Computed values

LaRhH6 in R-3m | revM06 | atomic volume: 9.4 Å³/atom
FePSe in Pmn2$_{1}$, No. 31 | DFT-r2SCAN | atomic volume: 14.9 Å³/atom
aluminum arsenate in P2/c, No. 13 | DFT-PBEsol | atomic volume: 8.9 Å³/atom; vs measured: AlAsO4 (P3121): volume = 13.61 Å³/atom (173 K, diffraction)
LaZnGe in P4/nmm, No. 129 | DFT-HSE06 | atomic volume: 24.4 Å³/atom
In$_{2}$AlGaB$_{2}$As$_{6}$ in P1, No. 1 | DFT-PBEsol | atomic volume: 20.8 Å³/atom
BaZrV$_{2}$O$_{8}$ in P$\bar{3}$m1, No. 164 | DFT-HSE06 | atomic volume: 16.7 Å³/atom
Na2Ga2Se3Te in C2 | DFT-HSE06 | atomic volume: 28.5 Å³/atom
Rb$_{2}$NaIrF$_{6}$ in Fm$\bar{3}$m, No. 225 | DFT (LDA) | atomic volume: 14.3 Å³/atom
SrHgSn in P6$_{3}$mc, No. 186, -1% uniaxial strain along [0001] | DFT-HSE06 | atomic volume: 29.0 Å³/atom
Cs3AuI2 in I4/mmm | DFT-r2SCAN | atomic volume: 55.9 Å³/atom
Tl2AgBiCl6 in Fm-3m | DFT-PBEsol | atomic volume: 29.2 Å³/atom
ZrIn$_{2}$Ga in I4/mmm, No. 139 | DFT-HSE06 | atomic volume: 20.6 Å³/atom
Li$_{2}$ThGeS$_{4}$ in P2/m, No. 10 | DFT-HSE06 | atomic volume: 20.8 Å³/atom
Au$_{2}$Pb$_{2}$BiSb in P$\bar{4}$m2, No. 115 | DFT-r2SCAN | atomic volume: 28.0 Å³/atom
InBSb$_{2}$ in P$\bar{4}$m2, No. 115, -1% uniaxial strain along [100] | DFT-HSE06 | atomic volume: 25.4 Å³/atom
ScFBrI in R3m, No. 160 | BEEF-vdW | atomic volume: 25.4 Å³/atom
LuWN$_{3}$ in P2$_{1}$/m, No. 11 | DFT-PBEsol | atomic volume: 14.6 Å³/atom
GeSi3 in I-42d, -3% uniaxial strain along [100] | DFT-PBEsol | atomic volume: 20.4 Å³/atom
LiAuPbTe2 in P2/c | DFT-PBEsol | atomic volume: 28.3 Å³/atom
ScInAl$_{2}$N$_{4}$ in C2/m, No. 12, at 4 GPa | DFT-PBEsol | atomic volume: 9.9 Å³/atom
InAl$_{3}$P$_{4}$ in P$\bar{4}$3m, No. 215 | MACE-MPA-0 (machine-learned potential) | atomic volume: 22.1 Å³/atom
Sc$_{3}$SiTeSe in Imm2, No. 44 | mBEEF | atomic volume: 22.4 Å³/atom
ScGe$_{2}$TaO$_{8}$ in I$\bar{4}$, No. 82 | PET-MAD-S 1.6 (machine-learned potential) | atomic volume: 10.0 Å³/atom
YNiB$_{2}$ in Amm2, No. 38, at 2 GPa | DFT-r2SCAN | atomic volume: 13.4 Å³/atom